{"compound": "lutetium tantalum oxide LuTaO4", "space_group": "P-4m2, tetragonal", "system": "at 4.5 gigapascals", "experiment": "LuTaO4 (P2/c) at ambient pressure: volume 11.92 Å³/atom (diffraction)", "method": "GGA-PBEsol", "average volume per atom [A^3/atom]": 11}
{"compound": "La", "space_group": "Im-3m", "experiment": "La (Fm-3m): volume 37.13 Å³/atom (diffraction)", "method": "WC", "average volume per atom [A^3/atom]": 35}
{"compound": "scandium aluminum nitride ScAl3N4", "space_group": "P-43m, cubic", "system": "at 4 gigapascals", "method": "GGA-PBEsol", "average volume per atom [A^3/atom]": 11}
{"compound": "GeSi5", "space_group": "I-4m2, tetragonal", "system": "ε_biax = -2.25% in the (001) plane", "method": "GGA-PBE", "average volume per atom [A^3/atom]": 20}
{"compound": "bismuth telluride Bi2Te3", "space_group": "R-3m, rhombohedral", "system": "ε_biax = +0.8% in the (0001) plane", "experiment": "unstrained Bi2Te3 (R-3m): volume 33.95 Å³/atom (diffraction)", "method": "GFN1-xTB (tight binding)", "average volume per atom [A^3/atom]": 30}
{"compound": "Ni-W-Sn compound Ni2WSn", "space_group": "Fm-3m, cubic", "method": "GGA-PBEsol", "average volume per atom [A^3/atom]": 14}
{"compound": "indium gallium nitride In5Ga3N8", "space_group": "P-4, tetragonal", "system": "ε_biax = -0.5% in the (001) plane", "method": "GFN1-xTB (tight binding)", "average volume per atom [A^3/atom]": 15}
{"compound": "K2GeSnBr6", "space_group": "P4/m, tetragonal", "system": "at 4 gigapascals", "method": "CHGNet 0.3.0 (machine-learned potential)", "average volume per atom [A^3/atom]": 30}
{"compound": "WReO6", "space_group": "P4/mmm", "system": "at 6 GPa", "method": "GGA-PBEsol", "average volume per atom [A^3/atom]": 13}
{"compound": "hafnium zirconium rhenium silicide HfZrRe2Si2", "space_group": "Amm2, orthorhombic", "system": "uniaxial strain ε = -2.25% along [100]", "method": "PET-OMAD-S (machine-learned potential)", "average volume per atom [A^3/atom]": 15}
{"compound": "InAlSe3", "space_group": "C2/m", "method": "MACE-MPA-0 (machine-learned potential)", "average volume per atom [A^3/atom]": 25}
{"compound": "BeLa2Sb2Te", "space_group": "P-6m2", "system": "at 3 GPa", "method": "r²SCAN", "average volume per atom [A^3/atom]": 36}
{"compound": "zinc-blende AgCl", "experiment": "AgCl (Fm-3m): volume 21.33 Å³/atom (diffraction)", "method": "LDA", "average volume per atom [A^3/atom]": 24}
{"compound": "In2B2N3P", "space_group": "P3m1, trigonal", "method": "PBE+D3(BJ)", "average volume per atom [A^3/atom]": 13}
{"compound": "aluminum antimonide AlSb", "experiment": "volume 28.86 Å³/atom (diffraction)", "method": "CHGNet 0.3.0+D3(BJ) (machine-learned potential)", "average volume per atom [A^3/atom]": 29}
{"compound": "Ca-Hg-Sn compound CaHgSn2", "space_group": "P4/mmm, tetragonal", "method": "optB88-vdW", "average volume per atom [A^3/atom]": 26}
{"compound": "cadmium zinc oxide CdZn2O3", "space_group": "P3m1, trigonal", "method": "r²SCAN", "average volume per atom [A^3/atom]": 13}
{"compound": "indium gallium magnesium oxide InGaMgO4", "space_group": "R3m, rhombohedral", "system": "ε_biax = -1.5% in the (0001) plane", "method": "PET-OMat-S (machine-learned potential)", "average volume per atom [A^3/atom]": 12}
{"compound": "tin silicide SnSi3", "space_group": "P-4m2, tetragonal", "system": "ε_biax = -3% in the (001) plane", "method": "GFN1-xTB (tight binding)", "average volume per atom [A^3/atom]": 23}
{"compound": "PdNiSi4", "space_group": "R-3m", "method": "MACE-MPA-0 (machine-learned potential)", "remark": "doubtful: it relaxed to a cell whose proportions differ from the given one's by over 8%", "average volume per atom [A^3/atom]": 15}
{"compound": "magnesium palladium oxide Mg4PdO6", "space_group": "R-3c, rhombohedral", "method": "r²SCAN", "average volume per atom [A^3/atom]": 11}
{"compound": "Co6HfZr2Si6", "space_group": "C2/m", "system": "+3% biaxial strain in the (100) plane", "method": "r²SCAN", "average volume per atom [A^3/atom]": 14}
{"compound": "BaPb2Sn3O9", "space_group": "P4/mmm", "system": "+1% biaxial strain in the (001) plane", "method": "GGA-PBE", "average volume per atom [A^3/atom]": 14}
{"compound": "Pb-Li-Sn compound PbLi2Sn", "space_group": "Fm-3m, cubic", "method": "GGA-PBE", "average volume per atom [A^3/atom]": 22}
{"compound": "tantalum molybdenum nitride TaMoN2", "space_group": "P-6m2, hexagonal", "method": "GGA-PBE", "average volume per atom [A^3/atom]": 11}
{"compound": "lanthanum yttrium scandium oxide LaYSc2O6", "space_group": "I-42m, tetragonal", "system": "ε_biax = +1% in the (110) plane", "method": "GGA-PBEsol", "average volume per atom [A^3/atom]": 13}
{"compound": "Ni-Pt-Cu-Al compound NiPtCuAl", "space_group": "F-43m, cubic", "method": "GGA-PBEsol", "average volume per atom [A^3/atom]": 13}
{"compound": "NbPI", "space_group": "P-6m2, hexagonal", "method": "PBE+D3(BJ)", "average volume per atom [A^3/atom]": 21}
{"compound": "HfTiO4", "space_group": "Pc", "method": "SevenNet-l3i5 (machine-learned potential)", "average volume per atom [A^3/atom]": 11}
{"compound": "Cu3Au-type PtNi3", "system": "at 6 gigapascals", "method": "GGA-PBE", "average volume per atom [A^3/atom]": 12}
{"compound": "B2 CoAl", "method": "EAM (force field)", "average volume per atom [A^3/atom]": 13}
{"compound": "CdZn2S2Se", "space_group": "P3m1, trigonal", "system": "ε_biax = +1.2% in the (0001) plane", "method": "MACE-MPA-0+D3(BJ) (machine-learned potential)", "average volume per atom [A^3/atom]": 23}